Simulation summary

## hexagonal Al3 Ir2 Y1 in P6/mmm, hexagonal
LAK results
cell volume per atom: 17.3 Å³/atom

## trigonal I1 Mg1 O6 Tl1 in P312, trigonal, at a pressure of 8 GPa
DFT (LDA) results
cell volume per atom: 11.2 Å³/atom

## orthorhombic Au1 Ca1 Sb1 in Amm2, orthorhombic
SOGGA11 results
cell volume per atom: 27.6 Å³/atom
experimental value: Au1 Ca1 Sb1 (P63/mmc): volume 23.85 Å³/atom (diffraction)

## monoclinic Se1 Te1 W1 in C2/m, monoclinic, -1% biaxial strain parallel to (100)
vdW-DF-cx results
cell volume per atom: 23.2 Å³/atom

## SrRu2Si2 in I4/mmm
AM05 results
cell volume per atom: 17.7 Å³/atom

## orthorhombic ordered In0.6Al0.4P0.8Sb0.2 in Imm2, orthorhombic
PET-OMAD-S (machine-learned potential) results
cell volume per atom: 24.9 Å³/atom

## NiAs-type NbS, +3% biaxial strain parallel to (10-10)
DFT (r2SCAN) results
cell volume per atom: 16.1 Å³/atom
experimental value: unstrained NbS (P63/mmc): volume 15.42 Å³/atom (diffraction)

## tetragonal Al1 Cu1 Hg2 S4 in I-4, tetragonal
hybrid DFT (HSE06) results
cell volume per atom: 22.0 Å³/atom

## NbVMo2 in P4/mmm
DFT (r2SCAN) results
cell volume per atom: 15.5 Å³/atom

## CaYRh2 in P4/mmm
DFT (LDA) results
cell volume per atom: 18.7 Å³/atom

## orthorhombic ordered In0.25Ga0.75P0.75As0.25 in Amm2, orthorhombic
GFN1-xTB (tight binding) results
cell volume per atom: 23.4 Å³/atom

## monoclinic Na1 O3 Zr1 in C2/m, monoclinic
DFT (r2SCAN) results
cell volume per atom: 13.3 Å³/atom